Computed values

With GGA-PBEsol, we obtain for cubic BaFeO3 (Pm-3m) (at 6 GPa) a volume of 11.3 Å3/atom. As measured, BaFeO3 (R3m) at ambient pressure has a volume of 13.08 Å³/atom (293 K, diffraction).